Computed values

Compound  Space group  System  Theory  Calculated min. direct gap [eV]  experiment
cubic aluminum phosphide  -  -  DFT (r2SCAN)  3.941  smallest direct gap = 3.62 eV (experimental value from Madelung's handbook)
B2NP  R3m  -  r2SCAN0  3.166  -
Mg2ZnO3  P-3m1  -  GW (G0W0 from PBE)  5.642  -
Cu7InO4  C2/m  -  revPBE  0.683  -
Al3As2Sb  P3m1  -  DFT (PBEsol)  0.646  -
GaO4ScZn  Imma  -  mBJ  4.821  -
ZB gallium arsenide  -  -  DFT (PBEsol)  0.419  band gap = 1.42 eV (300 K, bulk)
H6O6ScY  P-6  -  hybrid DFT (HSE06)  5.962  -
HgNa2O2  I4/mmm  +3.6% shear strain between [100] and [001]  DFT (PBEsol)  1.777  -
ordered In0.75Al0.25As  Cm  -  WC  0.207  -
ordered In0.6Al0.4Sb  C2  on the lattice of Ga3Al2Sb5  DFT (r2SCAN)  1.620  -
HgPbSe2  P3m1  -  HSE06@PBE  1.323  -
InGaO3  Cm  -  HSE06@PBE  3.120  InGaO3 (β-Ga2O3 type, C2/m): band gap = 3.3 eV (approximate)
ordered Zr0.25Ti0.75O2  Cm  +2.4% biaxial strain in the (100) plane  DFT (PBEsol)  2.909  -
MgCdSSe  P3m1  -1.2% biaxial strain in the (10-10) plane  r2SCAN+D3(BJ)  1.883  -
C5GeSi4Sn2  Cm  +2.25% shear strain between [010] and [100]  r2SCAN+rVV10  0.254  -